{"compound": "monoclinic ZrPt3Si3Ge", "space_group": "Pm, no. 6", "system": "at 8 GPa", "method": "DFT (LDA)", "density of states within about 0.2 eV of the Fermi level [states/eV per atom]": 0.401}
{"compound": "trigonal AgPd6AuSn4", "space_group": "P-3m1, no. 164", "system": "at 6 GPa", "method": "DFT-PBEsol", "remark": "doubtful", "density of states within about 0.4 eV of the Fermi level [states/eV per atom]": 0.358}
{"compound": "trigonal GeSSe", "space_group": "P3m1, no. 156", "system": "biaxially strained by -2.4% in the (0001) plane", "method": "PBE+D3", "lowest optical phonon at the zone centre (negative if imaginary) [cm⁻¹]": 101.5}
{"compound": "monoclinic Pt2Ir2SiGe3", "space_group": "Pm, no. 6", "method": "MACE-MPA-0 (machine-learned potential)", "bulk modulus [GPa]": 180}
{"compound": "TaNbW2Se8", "space_group": "Pmm2", "system": "+1.6% biaxial strain in the (010) plane", "method": "GFN1-xTB (tight binding)", "volume [Å³ per atom]": 19.0}
{"compound": "orthorhombic Sr2HfTiO6", "space_group": "Pmm2, no. 25", "system": "biaxially strained by +1.5% in the (010) plane", "method": "DFT-r2SCAN", "remark": "doubtful", "hole mass (harmonic mean over directions) [m_e]": 1.337}
{"compound": "monoclinic HfTiVN3", "space_group": "C2/m, no. 12", "method": "LDA (VWN)", "density of states within about 0.4 eV of the Fermi level [states/eV per atom]": 0.528, "largest spin moment on one atom [μB]": 0.000}
{"compound": "hexagonal ZrNbN2", "space_group": "P-6m2, no. 187", "system": "biaxially strained by +1% in the (0001) plane", "method": "DFT-r2SCAN", "density of states within about 0.2 eV of the Fermi level [states/eV per atom]": 0.421, "mean Fermi velocity [10⁵ m/s]": 4.036, "energy relative to the unstrained cell [meV/atom]": 4.367, "mean in-plane stress, positive in tension [GPa]": 6.036}
{"compound": "PtIrNi2Si4", "space_group": "Pm", "method": "DFT-PBE", "formation energy [eV per atom]": -0.60}
{"compound": "orthorhombic perovskite BaTiO3", "system": "at 5 GPa", "method": "DFT-HSE06", "calculated band gap [eV]": 3.38, "lab value": "BaTiO3 (P4mm) at ambient pressure: band gap 3.2 eV"}
{"compound": "hexagonal BN", "space_group": "P-6m2, no. 187", "method": "GFN1-xTB (tight binding)", "bulk modulus [GPa]": 125, "lab value": "BN (cubic, F-43m): bulk modulus 370 GPa"}
{"compound": "ZrPtSn", "space_group": "F-43m", "method": "DFT-PBE", "shear modulus (Hill average) [GPa]": 63.61, "Young's modulus (Hill average) [GPa]": 164.8, "elastic constant C11 [GPa]": 207.0, "elastic constant C12 [GPa]": 98.24, "elastic constant C44 [GPa]": 70.66}
{"compound": "trigonal Mg3SeTe2", "space_group": "P3m1, no. 156", "method": "MS2", "volume [Å³ per atom]": 31.1}
{"compound": "monoclinic Ge3Si3N8", "space_group": "C2, no. 5", "system": "under uniaxial strain of -3% in the [001] direction", "method": "DFT-PBEsol", "calculated smallest direct gap [eV]": 3.018}
{"compound": "trigonal Pb3Hg2ZnTe6", "space_group": "P3m1, no. 156", "method": "DFT-PBE", "formation energy [eV per atom]": -0.23}
{"compound": "orthorhombic MgSnTa2O8", "space_group": "Amm2, no. 38", "system": "biaxially strained by -1% in the (010) plane", "method": "DFT-PBE", "longest distance from Ta to its first shell of neighbours [Å]": 2.135, "strain normal to the (010) plane [%]": 0.749}
{"compound": "tetragonal HfNbNi2", "space_group": "P4/mmm, no. 123", "system": "at 3 GPa", "method": "DFT-PBE", "density of states at the Fermi level [states/eV per atom]": 1.035}
{"compound": "tetragonal Ba3ZrTi2O9", "space_group": "P4mm, no. 99", "system": "at 20 GPa", "method": "DFT-PBEsol", "mean electron effective mass [electron masses]": 0.58}
{"compound": "cubic SrHfO3", "space_group": "Pm-3m", "method": "HSEsol", "calculated smallest direct gap [eV]": 5.585, "lab value": "SrHfO3 (Pnma): band gap 6.1 eV (film, spectroscopic ellipsometry)"}
{"compound": "trigonal PbSn2C3", "space_group": "P3m1, no. 156", "system": "under uniaxial strain of -2% in the [0001] direction", "method": "GW (G0W0 from PBE)", "calculated smallest direct gap [eV]": 0.366}
{"compound": "tetragonal Ba2ZrTiO6", "space_group": "P4/mmm, no. 123", "system": "under uniaxial strain of +3% in the [110] direction", "method": "PET-MAD-S 1.6 (machine-learned potential)", "energy relative to the unstrained cell [meV/atom]": 9.314, "uniaxial stress, positive in tension [GPa]": 6.894}
{"compound": "trigonal PbGe2SiO8", "space_group": "P3m1, no. 156", "method": "DFT-PBEsol", "calculated band gap [eV]": 1.25}
{"compound": "PbSi4C3Ge2", "space_group": "R3m", "method": "optB88-vdW", "volume [Å³ per atom]": 15.9}
{"compound": "Pb2ZnF6", "space_group": "I4/mmm", "system": "at 2.5 GPa", "method": "rVV10", "lattice constant a [Å]": 4.000, "lattice constant c [Å]": 15.50, "density [g/cm³]": 7.955, "mean distance to the nearest neighbour [Å]": 2.223, "shortest distance from Zn to its first shell of neighbours [Å]": 2.000, "longest distance from Zn to its first shell of neighbours [Å]": 2.010}